Sc6ZnAl5 in Cmmm
functional: PET-OMat-S (machine-learned potential)
compression modulus: 76 GPa

C18H4F4N4Se4 in P-1
functional: r2SCAN+D4
V/N: 12.8 Å³ per atom

GeMgSe2 in Cmc21, orthorhombic
functional: HSE12s
calculated direct band gap: 0.642 eV
harmonic average of the effective mass of holes over crystal directions: 0.451 m0

CaBi2S4 in R-3m
functional: r2SCAN+D4
electron band mass: 0.31 m0

SnGe in Pmma
functional: GGA-PBEsol
V/N: 28.5 Å³ per atom

Mg2HgZnS4 in I-42m, tetragonal, sheared by +2.25% between the [100] and [001] axes
functional: PET-OMat-S+D3(BJ) (machine-learned potential)
energy relative to the unstrained structure: 0.986 meV per atom
shearing stress: 0.634 GPa

GdO2 in Fm-3m, cubic
functional: MVS
magnetization M: 2.00 μB/atom

tungsten disulfide (WS2) in P-6m2, hexagonal
functional: HSEsol
calculated band gap: 1.95 eV
measured: WS2 (P-6m2): optical gap = 2.0 eV (film, 1 layer, photoluminescence)

CaGaSn in P63/mmc, hexagonal
functional: r²SCAN
calculated band gap: 0.00 eV

KPtH3 in P63/mmc, hexagonal, fixed KPdH3 cell
functional: PET-OMat-S (machine-learned potential)
VRH shear modulus G: 13.54 GPa
Hill Young's modulus EH: 35.46 GPa
elastic stiffness coefficient c11: 31.70 GPa
elastic stiffness coefficient c12: 12.94 GPa
elastic stiffness coefficient c13: 8.52 GPa
elastic stiffness coefficient c33: 242.2 GPa

Ta5W3 in P4/mmm, tetragonal, -2.4% uniaxial strain parallel to [001]
functional: r²SCAN
a: 3.278 Å
unit-cell edge length c: 12.72 Å
volumetric mass density: 17.70 g/cm3
mean NN distance: 2.780 Å
shortest bond length from Ta to its first coordination sphere: 2.769 Å
longest Ta bond length in the first coordination shell: 3.278 Å

PbH3BCl5NSi in P21/m, monoclinic
functional: HSE06+D3(BJ)
remark: doubtful: it includes the strain energy of another functional's geometry
formation enthalpy: -0.64 eV atom⁻¹

RbLi3Ta4O12 in Im-3, cubic
functional: DD-r2SCANH
calculated direct band gap: 4.881 eV

C5RuSe5 in C2/c, monoclinic
functional: HSE06
calculated direct band gap: 1.877 eV
harmonic average of the effective mass of holes over crystal directions: 0.997 m0

Rh7Tl in Fm-3m, cubic
functional: WC
V/N: 14.6 Å³ per atom

IrTeF in P3m1, trigonal
functional: r2SCAN+D3(BJ)
electron band mass: 0.98 m0

C13H6F4O4S in P212121, orthorhombic
functional: rVV10
V/N: 10.6 Å³ per atom
measured: volume = 10.89 Å³/atom (120 K, diffraction)

BeCd6Te7 in R3, rhombohedral, fixed BeHg6Te7 cell
functional: HSEsol
calculated direct band gap: 1.744 eV

K2CaSnO4 in P2/m, monoclinic
functional: DD-RSH-CAM
calculated band gap: 5.24 eV

CClN in Imm2
functional: rev-vdW-DF2
V/N: 21.2 Å³ per atom
measured: CClN (Pmmn): volume = 21.63 Å³/atom (diffraction)

Cs2Li4Ac2BiSb3 in Cm, monoclinic
functional: HSE06
V/N: 34.1 Å³ per atom

α-sodium carbonate, -1% isotropic strain within the (0001) plane
functional: HSE06
V/N: 12.2 Å³ per atom
measured: unstrained Na2CO3 (C2/m): volume = 11.39 Å³/atom (110 K, diffraction)

ZrSn3S4Te4 in C2, monoclinic
functional: GGA-PBEsol
mean Zr-site bond distance (CN = 4): 2.513 Å

Ag2V2TiSe6 in P-31m
functional: r²SCAN
calculated band gap: 0.00 eV

MgCu2O3 in Pmmn
functional: optPBE-vdW
V/N: 10.4 Å³ per atom
measured: volume = 9.94 Å³/atom (diffraction)

NbIrCo in P63/mmc, hexagonal
functional: BEEF-vdW
formation enthalpy: -0.40 eV atom⁻¹

TaTiPt2 in P4/mmm, tetragonal, fixed TaTiRu2 cell
functional: LAK
D(E) averaged from about 0.2 eV below to about 0.2 eV above EF: 1.144 states/eV per atom
mean Fermi speed: 4.437 10⁵ m/s

Li2HgGeS2Se2 in Fmm2, orthorhombic
functional: SCAN+rVV10
electron band mass: 0.19 m0

Cu3Ga in Fm-3m, cubic, fixed Co3Ga cell
functional: LDA
D(E) averaged from about 0.2 eV below to about 0.2 eV above EF: 0.239 states/eV per atom
mean Fermi speed: 12.56 10⁵ m/s

Ag2PdSn in P21/m
functional: r²SCAN
D(E) averaged from about 0.2 eV below to about 0.2 eV above EF: 0.334 states/eV per atom

Mo2Co5Rh in Amm2, orthorhombic, +2% isotropic strain within the (010) plane
functional: r²SCAN
magnetization M: 0.48 μB/atom

Cd2Sn2HgTe5 in Cm, monoclinic
functional: PET-OMAD-S (machine-learned potential)
V/N: 28.3 Å³ per atom